With r²SCAN, we obtain for anti-Ruddlesden-Popper Ba4Bi2O a ΔHf of -1.70 eV per atom.
With r²SCAN, we obtain for Ba5O4 in I4/m, No. 87 a ΔHf of -2.39 eV per atom.
Calculations on Li6Zn3(BO3)4 in P-1, No. 2 with r²SCAN yield a ΔHf of -2.31 eV per atom.
Experiment gives Cu3SbSe4 (I-42m) a formation enthalpy of -178.6 kJ/mol (powder, 298 K, EMF). With r²SCAN, we obtain for permingeatite (Cu3SbSe4) a ΔHf of -0.23 eV per atom.